First-principles data

| formula | symmetry | system | functional | remark | result | expt. |
|---|---|---|---|---|---|---|
| Nb$_4$Pb$_4$BiSb$_3$ | I4mm | - | PBEsol | - | volume per atom 23 A^3/atom | - |
| Rb$_2$K$_2$MgP$_2$ | R$\bar{3}$m | with the lattice vectors of Rb$_2$K$_2$CdP$_2$ | PET-OMat-S (machine-learned potential) | - | bulk modulus B$_0$ 14 GPa | - |
| CdBe$_2$S$_3$ | Cc | - | r²SCAN | - | volume per atom 17 A^3/atom | - |
| LaZrPd$_6$ | P4/mmm | - | r²SCAN | - | density of states N(E) averaged over approximately E$_F$ ± 0.2 eV 0.176 states/eV per atom | - |
| SrAg$_4$Ge$_3$ | P4/mmm | - | r²SCAN | - | volume per atom 21 A^3/atom | - |
| CaAu$_3$Ga | I4mm | - | r²SCAN | - | volume per atom 21 A^3/atom | CaAu3Ga (Pa-3): volume = 18.77 Å³/atom (273 K, diffraction) |
| Cu$_3$AsS$_4$ | I$\bar{4}$2m | biaxial ε$_∥$ = -1.2%, (100) plane | r²SCAN | - | strain energy 1.732 meV/atom; average in-plane normal stress (+ tensile, − compressive) -1.211 GPa | - |
| VCrP | P$\bar{3}$1m | - | SevenNet-l3i5 (machine-learned potential) | doubtful: it relaxed to a cell whose proportions differ from the given one's by over 8% | lowest q = 0 optical phonon frequency ν$_{opt}$ (minus sign if imaginary) 52.09 1/cm | - |
| Zr$_2$NiAs$_2$ | P6$_3$/mmc | - | LDA | - | density of states N(E) averaged over approximately E$_F$ ± 0.2 eV 0.184 states/eV per atom | - |
| Ag$_3$InSb$_2$ | Cmcm | - | rSCAN | doubtful: it includes the strain energy of another functional's geometry | E$_{form}$ 0.1 eV per atom | - |
| La$_3$Pt$_7$Pd$_2$ | R$\bar{3}$m | - | PBEsol | - | bulk modulus B$_0$ 171 GPa | - |
| FeCo3Pt | P21/m | - | r²SCAN | - | volume per atom 12 A^3/atom | - |
| BaZrSe3 | I4/mcm | - | r2SCAN0 | - | computed minimum vertical band gap 2.313 eV | - |
| PdGeTe3 | C2/m | - | HSE06 | - | computed VBM–CBM gap 0.7 eV | - |
| Cd$_3$In | Pm$\bar{3}$m | biaxial ε$_∥$ = +1.6%, (001) plane | WC | - | density of states N(E) averaged over approximately E$_F$ ± 0.2 eV 0.367 states/eV per atom; average band velocity magnitude at E$_F$ 13.42 10⁵ m/s; average in-plane normal stress (+ tensile, − compressive) 1.455 GPa | - |
| PdPtSi$_2$ | P4mm | - | HSE06 | - | density of states N(E) averaged over approximately E$_F$ ± 0.2 eV 0.132 states/eV per atom | - |
| ScInO$_3$ | Pmn2$_1$ | with the lattice vectors of YScO$_3$ | PBEsol | - | effective mass of electrons 0.31 m_0 | - |
| FePd2PtNi4 | P2/m | - | EAM (force field) | - | polycrystalline transverse sound velocity 2.106 km s⁻¹; θ$_D$ from elastic constants 305.4 K | - |
| Mo$_3$Nb | Cmcm | - | PET-OMat-S (machine-learned potential) | - | volume per atom 16 A^3/atom | - |
| Pd$_2$Co$_3$Ni$_2$ | R3m | - | r²SCAN | - | magnetization M 1.1 μB/atom | - |
| SrPd5Ge2 | Immm | at 6 GPa | r²SCAN | - | a-axis lattice constant 3.899 Å; cell length b 7.122 Å; cell parameter along the c axis 9.850 Å; crystal density 9.289 g/cm3; average nearest-neighbor distance 2.512 Å; shortest Pd nearest-neighbour distance 2.414 Å | - |
| CaSnF$_6$ | Fm$\bar{3}$m | - | PBEsol | - | volume per atom 19 A^3/atom | - |
| Ba5Al6 | P-6m2 | - | HSE06 | - | stiffness matrix element C33 55.47 GPa; stiffness matrix element C44 15.36 GPa; Poisson's ratio ν$_H$ in the Hill approximation 0.231; v$_L$ (polycrystal) 3.687 km s⁻¹; polycrystalline transverse sound velocity 2.180 km s⁻¹; θ$_D$ from elastic constants 225.1 K | - |
| CsK3S2 | P-4m2 | - | LDA (VWN) | - | computed VBM–CBM gap 1.8 eV | - |
| C$_{10}$H$_{15}$N$_3$S$_8$ | P1 | - | revTPSS | doubtful: it includes the strain energy of another functional's geometry | E$_{form}$ 0.0 eV per atom | - |
| lutetium oxide iodide | P4/nmm | - | r2SCAN+D3(BJ) | - | shear modulus (VRH average) 25.49 GPa; E$_{VRH}$ 62.50 GPa; stiffness matrix element C11 148.8 GPa; stiffness matrix element C12 31.21 GPa; stiffness matrix element C13 10.80 GPa | - |
| Mn$_5$Ni$_6$Al | Immm | - | r²SCAN | - | E$_{form}$ -0.4 eV per atom | - |
| AgCuBi | I4/mmm | +2.4% uniaxial strain along [100] | PET-MAD-S 1.6 (machine-learned potential) | - | volume per atom 20 A^3/atom | - |
| InB2P2Sb | P3m1 | - | WC+SOC | - | computed VBM–CBM gap 0.0 eV | - |
| TlInF$_6$ | R$\bar{3}$ | - | RPA@r2SCAN | doubtful: it includes the strain energy of another functional's geometry | E$_{form}$ -2.3 eV per atom | - |
| CsKO$_8$BrCl | R3m | - | HSE06 | - | volume per atom 19 A^3/atom | - |
| MnReB8 | P2/m | on the lattice of MnFeB8 | r²SCAN | - | magnetization M 0.1 μB/atom | - |